Relaxed structures from a DFT study of In on C's site in Si2CN4 (Aea2)

They can include metastable forms and reference structures, such as a clean host or a free molecule. Learned potentials proposed many of the starting structures, and made any amorphous part.

A periodic cell (11 C, 1 In, 48 N and 24 Si atoms, charge -2, net moment 1 μB), relaxed in DD-RSH-CAM with forces of up to 0.12 eV/Å left:
84
Lattice="10.9346 0 0 5.4673 -6.963 -7.2743 5.4673 6.963 -7.2743" pbc="T T T"
C 16.426 -0.013 -14.351
In 11.134 0.002 -13.138
N 19.199 -1.235 -11.873
C 19.078 -0.05 -11.912
N 18.961 1.139 -11.912
N 14.016 -1.152 -11.816
C 13.796 0.03 -11.692
N 13.578 1.186 -11.541
Si 14.159 4.038 -9.776
Si 13.145 -4.208 -9.716
Si 15.881 -2.877 -9.671
Si 10.449 -2.808 -9.732
Si 11.428 2.833 -9.717
Si 16.907 2.776 -9.694
Si 8.699 4.165 -9.688
Si 7.712 -4.114 -9.648
N 10.936 -1.196 -9.578
C 10.979 -0.002 -9.559
C 16.444 -0.06 -9.484
N 16.728 1.095 -9.48
N 11.028 1.188 -9.488
N 16.175 -1.223 -9.447
N 11.641 -3.8 -8.955
N 8.937 -3.097 -8.952
N 15.618 3.613 -8.971
N 17.139 -3.754 -8.887
N 14.373 -3.272 -8.937
N 7.462 3.243 -8.936
N 12.912 3.182 -8.931
N 10.194 3.757 -8.92
N 16.127 5.815 -7.407
Si 11.471 -4.157 -7.281
Si 14.188 -2.848 -7.282
Si 8.872 -2.537 -7.302
N 9.033 -0.841 -7.333
Si 13.108 2.793 -7.277
Si 7.633 2.912 -7.258
Si 10.396 4.137 -7.258
Si 15.83 4.226 -7.33
Si 6.215 -3.831 -7.153
C 8.511 0.219 -7.182
N 13.728 -1.225 -7.132
C 13.575 -0.044 -7.126
N 13.407 1.134 -7.083
N 10.827 5.765 -7.069
N 11.098 -5.793 -7.043
N 8.019 1.288 -7.005
N 12.984 -3.819 -6.518
N 10.287 -3.18 -6.533
N 15.682 -3.119 -6.51
N 6.128 3.207 -6.526
N 11.599 3.157 -6.495
N 14.334 3.691 -6.504
N 8.882 3.84 -6.494
N 7.526 -2.98 -6.44
N 6.662 -5.197 -6.307
Si 7.522 -4.231 -5.06
Si 5.996 2.835 -4.877
Si 14.175 4.1 -4.861
Si 13.125 -4.178 -4.843
Si 10.357 -2.896 -4.836
Si 4.898 -2.783 -4.828
Si 11.468 2.751 -4.824
Si 8.752 4.175 -4.809
N 10.735 -1.245 -4.583
N 5.128 -1.12 -4.591
C 10.938 -0.074 -4.617
C 5.413 0.034 -4.622
N 11.146 1.105 -4.617
N 5.683 1.195 -4.604
N 11.615 -3.833 -4.099
N 6.137 -3.675 -4.063
N 8.864 -3.311 -4.149
N 3.388 -3.202 -4.08
N 7.497 3.221 -4.094
N 12.967 3.155 -4.061
N 4.754 3.748 -4.104
N 10.242 3.688 -4.06
N 8.321 -1.253 -2.35
C 8.177 -0.077 -2.311
N 8.006 1.113 -2.255
N 2.937 -1.146 -2.206
C 2.782 0.036 -2.196
N 2.66 1.222 -2.165

A periodic cell (11 C, 1 In, 48 N and 24 Si atoms, charge -3), relaxed in DD-RSH-CAM with forces of up to 0.14 eV/Å left:
84
Lattice="10.9346 0 0 5.4673 -6.963 -7.2743 5.4673 6.963 -7.2743" pbc="T T T"
C 16.389 0.029 -14.318
N 13.834 -1.141 -11.866
C 13.676 0.044 -11.891
N 18.905 1.169 -11.872
N 13.548 1.226 -11.847
C 19.089 -0.013 -11.706
N 19.265 -1.171 -11.532
Si 13.173 -4.279 -9.652
Si 7.718 -4.031 -9.74
Si 10.455 -2.815 -9.703
Si 15.897 -2.813 -9.655
Si 11.437 2.834 -9.711
Si 16.927 2.86 -9.651
Si 8.731 4.209 -9.686
C 10.887 0.025 -9.57
N 10.919 1.218 -9.609
Si 14.133 4.193 -9.618
N 10.843 -1.164 -9.494
C 16.402 0.026 -9.458
N 16.13 -1.132 -9.434
N 16.672 1.191 -9.443
N 11.675 -3.732 -8.9
N 17.174 -3.685 -8.924
N 14.41 -3.263 -8.913
N 8.961 -3.156 -8.909
N 12.94 3.086 -8.924
N 7.503 3.271 -8.915
N 15.673 3.732 -8.873
N 10.231 3.808 -8.92
In 15.301 -6.892 -7.341
Si 14.245 -2.888 -7.253
N 12.792 0.852 -7.308
Si 13.001 2.549 -7.278
Si 7.687 2.872 -7.252
Si 6.069 -4.207 -7.231
Si 11.491 -4.124 -7.25
Si 8.793 -2.764 -7.249
C 13.332 -0.202 -7.176
Si 10.403 4.172 -7.246
N 8.517 -1.101 -7.066
C 8.326 0.073 -7.101
N 8.152 1.25 -7.109
Si 15.648 3.803 -7.145
N 11.057 -5.75 -7.013
N 13.841 -1.265 -7.017
N 10.771 5.81 -7.013
N 5.912 -5.773 -6.872
N 13.006 -3.823 -6.481
N 7.563 -3.635 -6.473
N 15.751 -3.151 -6.508
N 10.296 -3.144 -6.474
N 6.194 3.133 -6.489
N 11.593 3.2 -6.497
N 8.891 3.834 -6.483
N 14.358 2.945 -6.398
N 15.203 5.2 -6.344
Si 14.366 4.258 -5.055
Si 13.145 -4.159 -4.799
Si 7.695 -4.096 -4.834
Si 4.947 -2.804 -4.849
Si 10.407 -2.77 -4.791
Si 6.049 2.8 -4.804
Si 11.52 2.897 -4.804
Si 8.734 4.179 -4.797
N 5.219 -1.169 -4.562
N 10.777 -1.123 -4.585
C 5.491 -0.009 -4.605
C 10.959 0.06 -4.588
N 5.739 1.149 -4.625
N 11.156 1.235 -4.557
N 6.186 -3.713 -4.078
N 3.445 -3.201 -4.064
N 7.55 3.189 -4.051
N 13.009 3.327 -4.111
N 4.809 3.712 -4.057
N 10.258 3.823 -4.065
N 11.647 -3.716 -4.044
N 8.926 -3.185 -4.033
C 2.771 0.08 -2.271
N 2.633 1.258 -2.307
N 8.189 -1.209 -2.216
N 2.913 -1.112 -2.213
N 7.855 1.07 -2.226
C 8.408 -0.011 -1.771

A periodic cell (11 C, 1 In, 48 N and 24 Si atoms, charge -4, net moment 1 μB), relaxed in DD-RSH-CAM with forces of up to 0.13 eV/Å left:
84
Lattice="10.9346 0 0 5.4673 -6.963 -7.2743 5.4673 6.963 -7.2743" pbc="T T T"
In 12.221 -0.118 -14.355
C 16.414 -0.033 -14.362
C 13.61 -0.019 -12.172
N 19.253 -1.226 -11.872
C 19.117 -0.044 -11.92
N 18.948 1.14 -11.898
N 13.632 1.172 -11.775
N 13.954 -1.164 -11.747
Si 14.152 4.046 -9.774
Si 13.133 -4.196 -9.722
Si 10.419 -2.837 -9.747
Si 15.853 -2.842 -9.698
Si 11.413 2.825 -9.741
Si 16.89 2.812 -9.685
Si 8.68 4.277 -9.674
Si 7.703 -4.214 -9.638
N 10.903 -1.214 -9.641
C 10.98 -0.024 -9.605
N 16.142 -1.187 -9.456
C 16.39 -0.021 -9.486
N 16.664 1.137 -9.456
N 11.053 1.164 -9.523
N 11.632 -3.796 -8.951
N 8.921 -3.111 -8.965
N 17.102 -3.712 -8.92
N 14.349 -3.252 -8.945
N 7.45 3.246 -8.945
N 12.898 3.181 -8.94
N 10.183 3.724 -8.931
N 15.622 3.678 -8.946
Si 11.462 -4.173 -7.28
Si 14.15 -2.837 -7.289
Si 8.857 -2.597 -7.317
N 9.012 -0.894 -7.328
Si 13.068 2.789 -7.284
Si 7.622 2.882 -7.283
Si 10.362 4.124 -7.281
Si 15.813 4.203 -7.255
Si 6.139 -3.812 -7.196
N 13.6 -1.239 -7.16
C 8.515 0.18 -7.2
N 11.107 -5.814 -7.062
C 13.492 -0.054 -7.15
N 13.361 1.126 -7.106
N 10.817 5.747 -7.064
N 8.052 1.263 -7.043
N 16.031 5.746 -6.897
N 12.972 -3.833 -6.516
N 10.274 -3.208 -6.528
N 7.515 -3.063 -6.47
N 15.651 -3.02 -6.533
N 6.111 3.107 -6.539
N 11.564 3.15 -6.503
N 14.298 3.647 -6.501
N 8.848 3.833 -6.515
N 6.376 -5.192 -6.34
Si 7.429 -4.347 -5.144
Si 5.993 2.798 -4.874
Si 14.171 4.093 -4.861
Si 13.12 -4.176 -4.827
Si 10.321 -2.903 -4.828
Si 4.869 -2.792 -4.831
Si 11.453 2.771 -4.819
Si 8.71 4.208 -4.823
N 10.726 -1.238 -4.615
N 5.174 -1.145 -4.602
C 10.919 -0.064 -4.635
C 5.435 0.01 -4.593
N 11.1 1.119 -4.632
N 5.719 1.167 -4.554
N 11.6 -3.821 -4.096
N 6.107 -3.71 -4.091
N 8.839 -3.283 -4.134
N 3.366 -3.187 -4.079
N 7.488 3.196 -4.099
N 12.941 3.176 -4.062
N 4.745 3.705 -4.112
N 10.213 3.707 -4.081
N 8.31 -1.239 -2.29
C 8.169 -0.063 -2.273
N 3.039 -1.08 -2.238
N 8.016 1.129 -2.232
N 2.671 1.189 -2.188
C 2.523 -0.011 -1.7

A periodic cell (11 C, 1 In, 48 N and 24 Si atoms, charge -5), relaxed in DD-RSH-CAM with forces of up to 0.31 eV/Å left:
84
Lattice="10.9346 0 0 5.4673 -6.963 -7.2743 5.4673 6.963 -7.2743" pbc="T T T"
C 16.415 -0.007 -14.383
C 13.471 -0.099 -12.374
N 19.275 -1.201 -11.897
C 19.147 -0.018 -11.942
N 18.979 1.165 -11.914
N 13.465 1.101 -11.819
N 13.991 -1.128 -11.741
Si 11.459 2.837 -9.754
Si 7.682 -4.229 -9.652
Si 13.137 -4.15 -9.708
Si 10.39 -2.825 -9.707
Si 15.848 -2.811 -9.726
Si 16.914 2.822 -9.688
Si 14.235 4.151 -9.732
Si 8.692 4.28 -9.682
N 10.785 -1.18 -9.557
C 10.957 0.001 -9.551
C 16.432 -0.016 -9.504
N 16.687 1.143 -9.497
N 11.11 1.179 -9.483
N 16.225 -1.187 -9.439
N 17.062 -3.738 -8.967
N 14.349 -3.192 -8.952
N 12.935 3.244 -8.965
N 10.212 3.741 -8.957
N 11.635 -3.754 -8.939
N 8.905 -3.165 -8.932
N 7.483 3.221 -8.943
N 15.66 3.646 -8.899
Si 11.474 -4.148 -7.27
Si 6.012 -3.916 -7.27
Si 14.149 -2.789 -7.297
Si 7.651 2.847 -7.279
Si 13.073 2.833 -7.31
Si 10.36 4.146 -7.303
Si 8.798 -2.755 -7.249
N 13.605 -1.196 -7.164
N 8.731 -1.051 -7.171
C 13.467 -0.015 -7.178
N 13.3 1.157 -7.158
Si 15.847 4.138 -7.225
N 11.164 -5.799 -7.076
C 8.409 0.086 -7.131
N 8.12 1.237 -7.062
N 10.769 5.782 -7.101
In 6.812 6.722 -7.034
N 16.044 5.663 -6.844
N 15.661 -2.939 -6.558
N 12.985 -3.796 -6.519
N 7.482 -3.434 -6.507
N 10.279 -3.214 -6.505
N 6.141 3.036 -6.514
N 11.586 3.218 -6.517
N 14.324 3.601 -6.48
N 8.859 3.822 -6.527
N 5.953 -5.34 -6.442
Si 7.066 -4.688 -5.289
Si 14.2 4.115 -4.865
Si 13.141 -4.151 -4.835
Si 4.883 -2.776 -4.847
Si 10.402 -2.801 -4.814
N 11.04 -1.187 -4.793
Si 6.014 2.802 -4.841
Si 11.472 2.835 -4.834
Si 8.713 4.255 -4.834
C 11.087 -0.003 -4.73
N 11.132 1.193 -4.66
N 5.29 -1.165 -4.539
C 5.477 0.005 -4.536
N 5.696 1.174 -4.5
N 6.061 -3.792 -4.136
N 11.637 -3.796 -4.09
N 3.384 -3.162 -4.095
N 8.977 -2.942 -4.058
N 7.511 3.197 -4.091
N 12.957 3.221 -4.064
N 4.76 3.723 -4.084
N 10.22 3.744 -4.101
N 3.036 -1.08 -2.252
N 2.63 1.17 -2.218
N 8.024 1.194 -2.167
N 8.378 -1.162 -2.056
C 8.21 0.005 -2.13
C 2.463 -0.028 -1.715

A periodic cell (11 C, 1 In, 48 N and 24 Si atoms, net moment 1 μB), relaxed in DD-RSH-CAM with forces of up to 0.12 eV/Å left:
84
Lattice="10.9346 0 0 5.4673 -6.963 -7.2743 5.4673 6.963 -7.2743" pbc="T T T"
C 16.428 0.009 -14.343
In 20.836 0.223 -13.628
N 19.237 1.121 -12.172
C 13.663 0.036 -11.964
N 13.444 1.21 -11.999
N 13.854 -1.138 -11.897
C 19.106 -0.034 -11.695
N 19.191 -1.17 -11.44
Si 7.734 -4.058 -9.757
Si 13.188 -4.151 -9.692
Si 10.456 -2.822 -9.718
Si 15.898 -2.765 -9.718
N 10.969 1.198 -9.674
Si 11.441 2.823 -9.743
Si 16.954 2.863 -9.666
Si 14.187 4.109 -9.669
Si 8.744 4.208 -9.707
C 10.926 0.006 -9.593
N 10.87 -1.182 -9.513
N 16.144 -1.109 -9.479
C 16.397 0.052 -9.473
N 16.652 1.217 -9.433
N 17.173 -3.642 -8.97
N 12.954 3.123 -8.957
N 10.246 3.793 -8.955
N 11.684 -3.767 -8.936
N 8.964 -3.159 -8.932
N 14.42 -3.213 -8.94
N 7.517 3.27 -8.938
N 15.696 3.784 -8.885
N 12.849 0.877 -7.359
Si 11.504 -4.145 -7.272
Si 6.1 -3.992 -7.302
Si 14.24 -2.838 -7.278
Si 8.826 -2.737 -7.279
Si 13.008 2.562 -7.31
Si 7.686 2.878 -7.274
Si 10.415 4.158 -7.281
N 5.914 -5.698 -7.209
C 13.379 -0.173 -7.19
Si 15.663 3.864 -7.153
N 8.542 -1.091 -7.067
C 8.309 0.078 -7.101
N 8.083 1.246 -7.099
N 10.805 5.792 -7.058
N 11.132 -5.774 -7.028
N 13.884 -1.232 -6.993
N 13.029 -3.813 -6.527
N 7.568 -3.612 -6.5
N 10.31 -3.167 -6.502
N 15.745 -3.158 -6.517
N 6.193 3.209 -6.5
N 11.599 3.182 -6.527
N 8.902 3.831 -6.521
N 14.362 3.01 -6.438
N 15.107 5.237 -6.274
Si 14.307 4.148 -5.018
Si 13.196 -4.165 -4.858
Si 7.712 -4.085 -4.861
Si 4.957 -2.775 -4.853
Si 10.465 -2.803 -4.828
Si 6.049 2.817 -4.828
Si 11.502 2.852 -4.842
Si 8.755 4.183 -4.849
N 10.821 -1.17 -4.574
N 5.255 -1.149 -4.593
C 5.524 0.011 -4.62
C 10.982 0.018 -4.604
N 5.809 1.163 -4.595
N 11.141 1.199 -4.585
N 11.685 -3.804 -4.086
N 6.199 -3.712 -4.118
N 3.463 -3.209 -4.09
N 8.961 -3.21 -4.062
N 7.557 3.21 -4.079
N 12.998 3.278 -4.134
N 4.795 3.702 -4.071
N 10.263 3.811 -4.104
C 2.773 0.072 -2.279
N 2.606 1.249 -2.283
N 8.318 -1.207 -2.22
N 2.946 -1.113 -2.245
C 8.194 -0.023 -2.217
N 8.091 1.169 -2.128

A periodic cell (12 C, 48 N and 24 Si atoms), relaxed in HSE06 with forces of up to 0.12 eV/Å left:
84
Lattice="10.9346 0 0 5.4673 -6.963 -7.2743 5.4673 6.963 -7.2743" pbc="T T T"
C 10.939 -0.003 -14.312
C 16.404 0.001 -14.312
N 19.34 -1.181 -11.857
C 13.67 0.004 -11.877
C 19.139 0 -11.88
N 13.462 1.183 -11.857
N 18.938 1.181 -11.853
N 13.878 -1.176 -11.846
Si 7.676 -4.144 -9.688
Si 13.144 -4.141 -9.689
Si 10.407 -2.818 -9.687
Si 15.877 -2.817 -9.688
Si 11.468 2.821 -9.688
Si 16.932 2.821 -9.689
Si 8.731 4.145 -9.689
Si 14.198 4.147 -9.689
C 10.938 0.001 -9.468
C 16.406 0.002 -9.463
N 10.759 -1.184 -9.446
N 16.238 -1.185 -9.438
N 11.116 1.187 -9.44
N 16.574 1.189 -9.438
N 11.63 -3.778 -8.935
N 17.097 -3.778 -8.936
N 8.895 -3.183 -8.933
N 14.365 -3.183 -8.936
N 7.509 3.188 -8.936
N 12.978 3.187 -8.933
N 10.244 3.78 -8.936
N 15.711 3.781 -8.939
Si 5.991 -4.148 -7.264
Si 11.464 -4.144 -7.261
Si 8.724 -2.818 -7.26
Si 14.195 -2.816 -7.264
Si 7.683 2.818 -7.265
Si 13.148 2.82 -7.261
Si 10.41 4.145 -7.263
Si 15.882 4.143 -7.265
N 5.6 -5.774 -7.016
N 11.099 -5.775 -7.009
N 8.322 -1.196 -6.996
N 13.796 -1.19 -7.022
C 8.206 -0.002 -7.042
C 13.67 0.003 -7.039
N 8.092 1.193 -7.038
N 13.543 1.195 -7.007
N 5.342 5.768 -7.01
N 10.775 5.776 -7.016
N 7.507 -3.791 -6.515
N 12.978 -3.785 -6.514
N 10.242 -3.177 -6.515
N 15.713 -3.168 -6.517
N 6.165 3.165 -6.513
N 11.632 3.18 -6.514
N 8.896 3.789 -6.512
N 14.367 3.789 -6.514
Si 7.661 -4.145 -4.838
Si 13.132 -4.148 -4.839
Si 4.926 -2.815 -4.841
Si 10.396 -2.816 -4.84
Si 6.015 2.816 -4.834
Si 11.479 2.817 -4.838
Si 14.212 4.147 -4.838
Si 8.746 4.153 -4.837
N 5.238 -1.174 -4.587
N 10.732 -1.179 -4.589
C 5.472 0.001 -4.602
C 10.937 0.001 -4.609
N 5.705 1.176 -4.567
N 11.141 1.182 -4.58
N 6.153 -3.762 -4.085
N 11.622 -3.77 -4.088
N 3.421 -3.194 -4.086
N 8.887 -3.191 -4.088
N 7.521 3.2 -4.086
N 12.987 3.193 -4.086
N 4.786 3.768 -4.086
N 10.255 3.773 -4.087
N 2.903 -1.186 -2.166
N 8.365 -1.184 -2.162
C 2.738 0.001 -2.19
C 8.205 0.004 -2.19
N 2.574 1.188 -2.164
N 8.044 1.191 -2.17

A periodic cell (12 C, 48 N and 24 Si atoms), relaxed in DD-RSH-CAM with forces of up to 0.10 eV/Å left:
84
Lattice="10.9346 0 0 5.4673 -6.963 -7.2743 5.4673 6.963 -7.2743" pbc="T T T"
C 10.94 0.021 -14.34
C 16.414 0.009 -14.343
N 13.877 -1.155 -11.885
N 19.324 -1.168 -11.887
C 13.677 0.02 -11.922
C 19.14 0.009 -11.913
N 13.478 1.195 -11.917
N 18.955 1.186 -11.897
Si 7.673 -4.132 -9.686
Si 13.145 -4.129 -9.689
Si 10.41 -2.805 -9.689
Si 15.877 -2.8 -9.686
Si 11.474 2.831 -9.686
Si 16.94 2.832 -9.688
Si 8.739 4.16 -9.686
Si 14.207 4.162 -9.687
N 10.751 -1.163 -9.482
N 16.208 -1.159 -9.463
C 10.945 0.012 -9.496
C 16.406 0.016 -9.485
N 11.14 1.188 -9.47
N 16.604 1.192 -9.465
N 11.641 -3.746 -8.93
N 17.109 -3.738 -8.926
N 8.906 -3.19 -8.93
N 14.376 -3.19 -8.927
N 7.507 3.22 -8.927
N 12.977 3.219 -8.929
N 10.241 3.77 -8.928
N 15.711 3.776 -8.929
Si 6.003 -4.124 -7.26
Si 11.471 -4.136 -7.264
Si 8.742 -2.8 -7.264
Si 14.202 -2.805 -7.262
Si 7.676 2.837 -7.26
Si 13.145 2.83 -7.262
Si 10.413 4.155 -7.261
Si 15.875 4.166 -7.262
N 8.431 -1.152 -7.054
C 8.213 0.02 -7.067
C 13.672 0.012 -7.066
N 16.207 5.809 -7.051
N 5.671 -5.767 -7.041
N 11.138 -5.778 -7.049
N 13.855 -1.166 -7.045
N 7.997 1.193 -7.04
N 13.489 1.19 -7.046
N 10.755 5.796 -7.048
N 7.505 -3.73 -6.503
N 12.973 -3.749 -6.504
N 10.242 -3.196 -6.505
N 15.706 -3.185 -6.503
N 6.173 3.227 -6.504
N 11.643 3.214 -6.501
N 8.909 3.775 -6.502
N 14.373 3.777 -6.504
Si 7.68 -4.124 -4.84
Si 13.147 -4.136 -4.838
Si 4.943 -2.801 -4.836
Si 10.417 -2.808 -4.84
Si 6.005 2.835 -4.839
Si 11.467 2.829 -4.834
Si 8.741 4.166 -4.835
Si 14.202 4.156 -4.836
N 5.273 -1.157 -4.627
N 10.773 -1.169 -4.632
C 5.474 0.018 -4.644
C 10.941 0.012 -4.642
N 5.674 1.192 -4.621
N 11.108 1.192 -4.611
N 11.644 -3.752 -4.08
N 6.179 -3.738 -4.077
N 3.44 -3.191 -4.078
N 8.912 -3.188 -4.079
N 7.507 3.224 -4.08
N 12.973 3.21 -4.079
N 4.771 3.769 -4.08
N 10.244 3.782 -4.078
N 2.948 -1.159 -2.199
N 8.403 -1.16 -2.198
C 2.74 0.015 -2.212
C 8.208 0.016 -2.221
N 2.534 1.189 -2.185
N 8.012 1.191 -2.205

A periodic cell (11 C, 1 In, 48 N and 24 Si atoms, charge +2, net moment 1 μB), relaxed in HSE06:
84
Lattice="10.9346 0 0 5.4673 -6.963 -7.2743 5.4673 6.963 -7.2743" pbc="T T T"
C 16.368 0.056 -14.311
N 13.749 -1.039 -12.268
N 19.386 -1.121 -12.043
C 19.194 0.062 -11.962
C 13.702 0.133 -11.882
N 19.009 1.242 -11.842
N 13.595 1.291 -11.674
Si 7.647 -4.071 -9.752
Si 13.122 -4.111 -9.686
Si 10.374 -2.801 -9.695
Si 15.865 -2.825 -9.677
Si 11.383 2.833 -9.706
Si 16.902 2.784 -9.736
Si 8.672 4.198 -9.69
Si 14.114 4.186 -9.692
N 10.726 -1.164 -9.485
C 10.844 0.029 -9.484
N 16.269 -1.208 -9.41
C 16.433 -0.023 -9.435
N 10.961 1.224 -9.437
N 16.597 1.166 -9.405
N 17.072 -3.85 -8.959
N 7.462 3.206 -8.955
N 12.899 3.187 -8.961
N 15.629 3.703 -8.992
N 10.189 3.855 -8.965
N 11.606 -3.751 -8.944
N 8.865 -3.184 -8.933
N 14.351 -3.173 -8.944
Si 6.059 -4.257 -7.269
Si 11.46 -4.092 -7.264
Si 8.733 -2.807 -7.262
Si 14.225 -2.845 -7.266
Si 12.996 2.743 -7.301
Si 7.701 2.78 -7.317
Si 15.676 3.905 -7.339
Si 10.36 4.208 -7.294
N 13.328 1.116 -7.057
In 7.237 6.209 -7.069
N 11.107 -5.732 -7.006
N 8.347 -1.175 -7.032
N 13.965 -1.196 -6.987
C 8.166 0 -7.031
C 13.642 -0.044 -7.045
N 7.976 1.189 -6.973
N 10.64 5.844 -7.017
N 6.234 -5.927 -6.925
N 8.811 3.857 -6.559
N 7.529 -3.761 -6.486
N 12.968 -3.749 -6.517
N 15.71 -3.336 -6.52
N 10.245 -3.127 -6.514
N 6.174 3.227 -6.487
N 11.522 3.202 -6.54
N 14.239 3.675 -6.534
N 5.904 4.765 -6.512
Si 4.91 -2.828 -4.875
Si 11.394 2.885 -4.854
Si 8.692 4.217 -4.862
Si 14.167 4.184 -4.878
Si 13.115 -4.108 -4.845
Si 7.654 -4.046 -4.804
Si 10.391 -2.74 -4.841
Si 5.972 2.819 -4.764
N 5.306 -1.187 -4.7
C 5.5 -0.009 -4.709
N 5.698 1.178 -4.683
N 10.813 -1.125 -4.575
C 10.926 0.069 -4.592
N 11.051 1.263 -4.546
N 6.12 -3.763 -4.092
N 11.584 -3.764 -4.11
N 3.368 -3.07 -4.095
N 8.851 -3.049 -4.098
N 7.474 3.298 -4.075
N 12.898 3.309 -4.116
N 4.701 3.729 -4.076
N 10.188 3.877 -4.104
N 2.672 1.216 -2.469
C 2.734 0.06 -2.27
C 8.193 0.027 -2.155
N 8.008 1.207 -2.234
N 8.387 -1.156 -2.021
N 2.722 -1.125 -1.869

A periodic cell (11 C, 1 In, 48 N and 24 Si atoms, charge -1), relaxed in HSE06 with forces of up to 0.18 eV/Å left:
84
Lattice="10.9346 0 0 5.4673 -6.963 -7.2743 5.4673 6.963 -7.2743" pbc="T T T"
C 16.408 0.029 -14.331
In 21.203 -0.017 -13.816
N 19.087 1.143 -11.954
N 13.792 -1.116 -11.882
C 13.697 0.083 -11.918
N 13.592 1.275 -11.894
C 19.102 -0.054 -11.7
N 19.215 -1.224 -11.499
Si 7.726 -4.032 -9.757
Si 11.438 2.835 -9.75
Si 13.176 -4.149 -9.712
Si 10.452 -2.806 -9.735
Si 15.905 -2.775 -9.699
N 10.919 1.222 -9.658
Si 16.952 2.864 -9.68
Si 14.172 4.107 -9.669
Si 8.747 4.226 -9.727
C 10.913 0.022 -9.598
N 10.898 -1.175 -9.522
N 16.119 -1.111 -9.427
C 16.396 0.052 -9.432
N 16.666 1.222 -9.389
N 11.673 -3.764 -8.95
N 17.174 -3.658 -8.966
N 14.41 -3.228 -8.95
N 12.958 3.089 -8.96
N 7.521 3.284 -8.956
N 10.255 3.829 -8.966
N 8.959 -3.119 -8.947
N 15.688 3.771 -8.905
N 12.762 0.821 -7.363
Si 6.107 -4.126 -7.288
Si 11.491 -4.126 -7.277
Si 14.243 -2.892 -7.274
Si 8.825 -2.709 -7.288
Si 12.991 2.509 -7.309
Si 7.696 2.916 -7.288
Si 10.422 4.177 -7.288
C 13.317 -0.228 -7.182
Si 15.624 3.767 -7.181
N 6.109 -5.753 -7.064
N 8.574 -1.05 -7.077
C 8.35 0.125 -7.097
N 8.146 1.304 -7.072
N 11.05 -5.741 -7.03
N 13.835 -1.287 -6.97
N 10.836 5.799 -7.031
N 13.022 -3.863 -6.528
N 7.579 -3.571 -6.515
N 15.754 -3.192 -6.542
N 10.324 -3.112 -6.511
N 6.192 3.209 -6.52
N 11.59 3.177 -6.532
N 8.894 3.895 -6.532
N 14.368 2.878 -6.418
N 14.994 5.155 -6.397
Si 14.287 4.166 -5.032
Si 7.714 -4.058 -4.885
Si 4.953 -2.8 -4.885
Si 13.173 -4.189 -4.841
Si 10.454 -2.77 -4.826
Si 6.046 2.821 -4.843
Si 11.491 2.882 -4.836
Si 8.749 4.224 -4.848
N 5.255 -1.162 -4.621
C 5.521 0.006 -4.635
C 10.966 0.053 -4.571
N 5.804 1.168 -4.592
N 10.839 -1.145 -4.541
N 11.089 1.245 -4.546
N 11.656 -3.782 -4.091
N 6.203 -3.706 -4.12
N 3.448 -3.189 -4.111
N 8.937 -3.137 -4.078
N 7.559 3.219 -4.101
N 12.995 3.272 -4.143
N 4.799 3.724 -4.095
N 10.265 3.869 -4.11
C 2.792 0.095 -2.272
N 2.663 1.282 -2.29
N 8.287 -1.224 -2.153
N 2.934 -1.103 -2.223
C 8.158 -0.032 -2.209
N 8.036 1.163 -2.191

A periodic cell (11 C, 1 In, 48 N and 24 Si atoms, charge -5), relaxed in HSE06 with forces of up to 0.12 eV/Å left:
84
Lattice="10.9346 0 0 5.4673 -6.963 -7.2743 5.4673 6.963 -7.2743" pbc="T T T"
C 16.426 -0.018 -14.365
C 13.491 -0.081 -12.349
N 19.245 -1.217 -11.874
C 19.144 -0.024 -11.92
N 19.002 1.169 -11.883
N 13.493 1.129 -11.796
N 13.995 -1.112 -11.695
Si 11.456 2.833 -9.764
Si 7.686 -4.231 -9.661
Si 13.134 -4.151 -9.729
Si 10.388 -2.832 -9.72
Si 15.848 -2.815 -9.734
Si 16.909 2.825 -9.695
Si 14.22 4.148 -9.749
Si 8.694 4.286 -9.694
N 10.819 -1.198 -9.541
C 10.962 -0.006 -9.536
C 16.446 -0.022 -9.473
N 16.677 1.15 -9.462
N 11.087 1.184 -9.461
N 16.262 -1.205 -9.406
N 11.625 -3.781 -8.956
N 17.048 -3.779 -8.987
N 14.338 -3.182 -8.969
N 7.487 3.221 -8.961
N 12.935 3.226 -8.975
N 10.213 3.748 -8.971
N 8.887 -3.134 -8.95
N 15.661 3.673 -8.914
Si 11.475 -4.155 -7.281
Si 5.999 -3.946 -7.283
Si 8.793 -2.751 -7.259
Si 14.148 -2.794 -7.308
Si 13.068 2.826 -7.317
Si 7.643 2.865 -7.289
Si 10.355 4.141 -7.311
N 8.727 -1.049 -7.153
C 13.457 -0.027 -7.164
Si 15.841 4.176 -7.236
N 11.145 -5.797 -7.054
N 13.559 -1.22 -7.147
C 8.426 0.104 -7.116
N 13.322 1.157 -7.136
N 10.812 5.759 -7.079
N 8.164 1.271 -7.043
In 6.855 6.716 -7.019
N 16.045 5.701 -6.825
N 15.67 -2.926 -6.577
N 12.998 -3.825 -6.534
N 7.477 -3.443 -6.527
N 10.285 -3.203 -6.528
N 6.118 3.03 -6.545
N 11.567 3.183 -6.533
N 14.312 3.628 -6.504
N 8.84 3.861 -6.543
N 5.938 -5.357 -6.421
Si 7.073 -4.683 -5.287
Si 4.881 -2.774 -4.859
Si 6.008 2.812 -4.863
Si 14.192 4.109 -4.876
Si 13.137 -4.156 -4.84
Si 10.394 -2.81 -4.829
N 11.082 -1.212 -4.781
Si 11.46 2.82 -4.843
Si 8.712 4.274 -4.84
C 11.087 -0.02 -4.71
N 11.088 1.184 -4.624
N 5.317 -1.171 -4.534
C 5.484 0.011 -4.533
N 5.682 1.191 -4.486
N 6.06 -3.787 -4.144
N 11.617 -3.827 -4.107
N 3.367 -3.136 -4.116
N 8.945 -2.919 -4.092
N 7.513 3.197 -4.117
N 12.954 3.194 -4.079
N 4.761 3.738 -4.103
N 10.223 3.757 -4.116
N 3.047 -1.072 -2.251
N 2.669 1.179 -2.205
N 8.048 1.199 -2.165
C 8.206 -0.001 -2.12
N 8.349 -1.178 -2.03
C 2.478 -0.022 -1.702
